Calculated properties

formula; symmetry; case; functional; remark; result; lab value
cubic elemental ruthenium (Ru); Fm-3m, cubic; -; PBEsol; -; density of states within about 0.4 eV of the Fermi level 1.011 states/eV per atom; -
tetragonal SrPdCdGa₂; P4/nmm, tetragonal; (100)-oriented surface, d_slab = 6.6 Å; PBEsol; doubtful; density of states within about 0.2 eV of the Fermi level 0.557 states/eV per atom; -
tetragonal AgO₄I; I-42m, tetragonal; (110)-oriented surface, d_slab = 7.4 Å; PBE; -; electron affinity 6.29 eV; -
layered hexagonal aluminium nitride; -; (10-10)-oriented surface, d_slab = 11.5 Å; PBE; -; electron affinity 2.90 eV; AlN (wurtzite, P63mc): electron affinity = 1.9 eV (298 K)
Nb; Im-3m; (111) surface, 4.8 Å film; PBE; doubtful: it includes the strain energy of another functional's geometry; surface energy 2.39 J/m2; Nb (Im-3m): mean surface energy = 2.1 J/m² (high temperature, printed temperature unit doubtful)
orthorhombic tin(II) oxide (SnO); Pnma, orthorhombic; isolated sheet, 4-layer; r2SCAN+rVV10; -; cleavage energy 0.35 J/m2; -
tetragonal Hf₂TiN₃; I4/mmm, tetragonal; (110)-oriented surface, d_slab = 4.5 Å; PBE; -; "mean distance to the nearest neighbour 2.162 Å; distance between the film's outermost nuclei 2.467 Å; shortest distance between two atoms 2.160 Å"; -
TaNbC2; R-3m; neutral C vacancy, 28-atom cell, from the pure elements; PBEsol; doubtful: it includes the strain energy of another functional's geometry; defect formation energy 0.42 eV; -
orthorhombic CoAuSi₂; Pmc2₁, orthorhombic; (010)-oriented surface, d_slab = 12.0 Å; SevenNet-0 (machine-learned potential); -; surface energy 0.95 J/m2; -
zinc-blende mercury(II) telluride; -; -; PBE; -; "lattice constant a 6.657 Å; density 7.389 g/cm³; mean distance to the nearest neighbour 2.883 Å; shortest distance between two atoms 2.883 Å"; a = 6.46 Å, density = 8.12 g/cm³ (zincblende, 300 K)
Ba2FeNbO6; P4/mmm; neutral O vacancy (next to 1 Fe and 1 Nb), 30-atom cell; r2SCAN; not the ground state; "mean outward shift of the defect site's first shell of neighbours 0.009 Å; largest shift of a host atom 0.158 Å"; -
trigonal KTlCl₂; P-3m1, trigonal; (10-10)-oriented surface, d_slab = 11.2 Å; LDA; -; electron affinity 2.86 eV; -